Calculated properties

In experiments on IrLaSi3 (I4mm), the volume is 18.04 Å³/atom (diffraction). IrLaSi3 [I4mm] was studied in SevenNet-0 (machine-learned potential), where its atomic volume equals 18.4 Å3/atom. When unstrained ZnSe0.5Te0.5 (alloy, F-43m) is measured, the band gap is 2.12 eV. SeTeZn2 [P-4m2] (+0.5% (100) biaxial strain) was studied in DFT (PBE), where its calculated smallest valence-to-conduction band gap at the same k-point equals 0.956 eV. Within PBE+D3(BJ), W4Se7Te [P3m1] (-1.2% biaxial strain in the (0001) plane) is found to have a lattice strain perpendicular to the (0001) planes of 0.477 %. Within DFT-LDA, LaN2Sc [P4/mmm] (constrained to the LaLuN2 lattice) (remark: doubtful) is found to have a mean density of states in a window of roughly ±0.2 eV centred on E_F of 0.138 states/eV per atom. Within DFT (PBE), C2NaO6Y [C2] is found to have a cell length a of 6.997 Å, a lattice parameter b of 5.100 Å, a c lattice constant of 7.517 Å, a density of 3.085 g/cc, a mean nearest-neighbor separation of 1.508 Å and a cell angle beta (conventional cell) of 111.4 °. Hf2NbO8Zr [C222] was studied in DFT (r2SCAN), where its mean density of states in a window of roughly ±0.4 eV centred on E_F equals 0.498 states/eV per atom. Experimentally, unstrained SiO2 (C2221) has a volume of 15.08 Å³/atom (diffraction). Within DFT (PBE), silica [C2221] (+2% (001) biaxial strain) is found to have an atomic volume of 16.4 Å3/atom. titanium orthosilicate [Cmmm] (constrained to the GeSiO4 lattice) was studied in DFT (PBE), where its calculated smallest valence-to-conduction band gap at the same k-point equals 1.085 eV.